Computed values

formula; space group; case; experiment; method; result
SnPb₄Au₂Pt₄Zr₄Mg; No. 82; -; -; r²SCAN+rVV10; "modulus of rigidity (G) 32 GPa; Young's modulus (Y) 89 GPa"
scandium aluminate perovskite; No. 62; -; -; HSE; calculated bandgap energy 6.61 eV
MgHg4SeS4; I-4; -; -; r²SCAN+rVV10; "modulus of rigidity (G) 14 GPa; Young's modulus (Y) 39 GPa"
Bi₂GeTe₄; No. 166; -; band gap = 0.2 eV (0 K); HSE; calculated bandgap energy 1.00 eV
Mo₃Zn₂O₈; No. 186; start: r²SCAN; smallest direct gap = 1.9 eV (single crystal, photoelectrochemical photocurrent spectrum); G0W0 from r²SCAN; "minimum direct G0W0 band gap (r2SCAN starting point) 2.94 eV; offset of the smallest direct gap above the band gap in G0W0 starting from r2SCAN 0.00 eV"
ZnLa₃Ba₂S₄; No. 139; -; -; r²SCAN; volume per atom 29.3 Å^3/atom
Al₂₆O₄₀; No. 12; -; -; r²SCAN; E_f -3.21 eV atom⁻¹
chalcopyrite cadmium germanium arsenide; -; -; band gap = 0.53 eV; HSE; calculated bandgap energy 0.44 eV
NiZr₄Ge; No. 97; -; -; GGA-PBEsol; net magnetization 0.00 Bohr magnetons per atom
Ag₂CeO₃; No. 12; -; -; r²SCAN; "crystallographic density Dx 6.40 g/cm3; decomposition energy ΔEd (compound minus competing phases) 112 meV/atom; cohesion energy 4.86 eV atom⁻¹"
InKH₄; No. 62; neutral vacant indium site (VIn), In-rich conditions; -; r²SCAN; formation energy E_f 1.29 eV
GaFePbCaO₅; No. 19; -; -; r²SCAN+U; "modulus of rigidity (G) 56 GPa; Young's modulus (Y) 144 GPa"